Computed values

crystal & space group & system & method & remark & result & expt. \\
\hline
AlInP₂ & #156 & - & PBEsol & - & atomic volume 21 A^3/atom & - \\
ZnAl₇ & #123 & - & r2SCAN & - & near-Fermi-level density of states (DOS, window half-width ≈ 0.2 eV) 0.335 states/eV per atom & - \\
TeMoO₆ & - & 2D slab, strained +3% along both in-plane axes & PBEsol & - & E_strain 13.50 meV per atom; average in-plane stress (tensile positive) 3.981 N/m; near-Fermi-level density of states (DOS, window half-width ≈ 0.2 eV) 0.158 states/eV per atom & - \\
In2Al8P5Sb5 & Cm & +3% uniaxial strain along [010] & HSE06@PBE & - & calculated direct gap Eg,dir 1.232 eV & - \\
hexagonal La2O3 & P-3m1 & - & vdW-DF-C09 & - & GH 52.42 GPa; VRH Young's modulus 138.6 GPa; single-crystal elastic constant C11 226.8 GPa; single-crystal elastic constant C12 130.7 GPa; single-crystal elastic constant C13 91.95 GPa & - \\
rhombohedral potassium niobate & - & - & PBEsol & without LO-TO splitting & maximum zone-center phonon frequency (no LO-TO splitting) 566 1/cm & highest zone-centre phonon = 600 cm⁻¹ (A1(TO) frequency) \\
HfPtSe₂Te₂ & #10 & at p = 1 GPa & r²SCAN+D3(BJ) & - & length of lattice vector a 6.373 Å; cell length b 3.824 Å; lattice constant c 6.720 Å; theoretical density 8.438 g/cm3; average distance from each atom to its closest neighbor 2.628 Å; shortest Se nearest-neighbour distance 2.563 Å & - \\
HfTiN2 & Pmmn & -1% biaxial strain in the (001) plane & PBE & without LO-TO splitting & maximum zone-center phonon frequency (no LO-TO splitting) 569 1/cm & - \\
strontium titanate & #38 & - & PBEsol & without LO-TO splitting & maximum zone-center phonon frequency (no LO-TO splitting) 545 1/cm & SrTiO3 (cubic perovskite, Pm-3m): highest zone-centre phonon = 546 cm⁻¹ (earlier experimental reports) \\
Ti₄CoNiCu₂ & #99 & - & SevenNet-l3i5 (machine-learned potential) & - & atomic volume 14 A^3/atom & - \\
Ga₂AlAs₂Sb & #8 & under uniaxial strain of -1.5% in the [001] direction & PBE & - & atomic volume 25 A^3/atom & - \\
GeCrTe3 & - & sheet & PBEsol & - & magnetization M 0.6 μB/atom & - \\
ZnSnO2 & I4mm & - & PBEsol & - & hole conductivity effective mass (directional harmonic mean) 0.535 m₀ & - \\
SnSb2Te4 & - & sheet, +1.5% biaxial strain in its plane & LDA & - & electron affinity χ 4.7 eV & - \\
Ga₂AlB₃P₆ & #156 & - & WC & - & near-Fermi-level density of states (DOS, window half-width ≈ 0.4 eV) 0.270 states/eV per atom & - \\
Ga5P4As & I-4 & - & GFN1-xTB (tight binding) & - & GH 35.74 GPa; VRH Young's modulus 90.97 GPa; single-crystal elastic constant C11 107.5 GPa; single-crystal elastic constant C12 42.87 GPa; single-crystal elastic constant C13 49.83 GPa; single-crystal elastic constant C33 100.4 GPa & - \\